DFT results

BaLaCuO4 [I4mm] | HSE06 (remark: doubtful: it relaxed to a cell whose proportions differ from the given one's by over 8%) | mean atomic volume 14.1 Å3/atom
HfPdZn4 [P4/mmm] | N12 | mean atomic volume 15.2 Å3/atom
Zr3Ti5N4 [Imm2] | HSE06 | mean atomic volume 13.5 Å3/atom
YNiAl [P-62m] | PBEsol | mean atomic volume 17.6 Å3/atom
PtCu2Al [Pmm2] | PBEsol | mean atomic volume 12.9 Å3/atom
Nb2IrPt5 [I4/mmm] | HSE12s | mean atomic volume 15.3 Å3/atom
Ga2AlPSb2 [I-4m2] | OFR2 | mean atomic volume 25.6 Å3/atom
Ru2CuAl3 [Cmmm], at 7.5 GPa | PET-OMAD-S (machine-learned potential) | mean atomic volume 12.5 Å3/atom
PdNi5 [Cmmm] | EAM (force field) | mean atomic volume 11.6 Å3/atom
Mg2Cd4ZnSe7 [R3m] | PBEsol | mean atomic volume 26.7 Å3/atom
SnO2 [P2_1] | PBEsol | mean atomic volume 22.0 Å3/atom; vs experimental value: SnO2 (P42/mnm): volume = 11.92 Å³/atom (diffraction)
Cs4Cu3AgPo4 [I-42m] | r²SCAN+D3(BJ)-ATM | mean atomic volume 34.8 Å3/atom
Ga4NAs2Bi [I-42m] | HSE06 | mean atomic volume 20.9 Å3/atom
SrCa2Mg6Sb6 [P-31m] | vdW-DF2 | mean atomic volume 31.0 Å3/atom
Ba4As2HBr [R-3m], -1.5% biaxial strain in the (0001) plane | r2SCAN | mean atomic volume 35.2 Å3/atom
Pb3STe2 [I4/mmm] | optB86b-vdW | mean atomic volume 31.8 Å3/atom
MoGaB4 [Immm] | HSE06 | mean atomic volume 8.9 Å3/atom
Sc3S4 [I4/mmm], +0.8% biaxial strain in the (100) plane | HSE06 | mean atomic volume 19.8 Å3/atom
Ag3Au3O4 [R-3m] | HSE06 | mean atomic volume 17.2 Å3/atom
K2TaSBr5 [I4mm] | r2SCAN | mean atomic volume 31.5 Å3/atom
Nb6SbAl [Pm-3] | PET-MAD-S 1.6 (machine-learned potential) | mean atomic volume 18.1 Å3/atom
PtNi3Al4 [Cmmm] | LAK | mean atomic volume 12.7 Å3/atom
Ba2CoO3 [Immm] | r2SCAN | mean atomic volume 16.8 Å3/atom
B5P3Sb2 [R3m], +1% biaxial strain in the (0001) plane | r2SCAN | mean atomic volume 14.4 Å3/atom